- Ba2ZrTiO6 in P4mm: DD-PBE0 calculated widest gap near the Fermi level 4.284 eV, calculated gap between filled and empty levels 4.284 eV [measured: Ba2ZrTiO6 (alloy, Pm-3m): band gap = 3.3 eV (diffuse reflectance)]
- InSnSb(11$\bar{2}$0) slab in P6$_3$mc, 4.2 Å film: LDA (remark: doubtful: it includes the strain energy of another functional's geometry) surface energy 0.48 J/m²
- RbAgH$_2$Br$_4$(010) slab in I222, 12.1 Å film: HSE06 ionization potential 6.81 eV
- FeRh$_2$Ge(100) slab in I4/mmm, 7.9 Å film: PBEsol net moment 0.93 μB per atom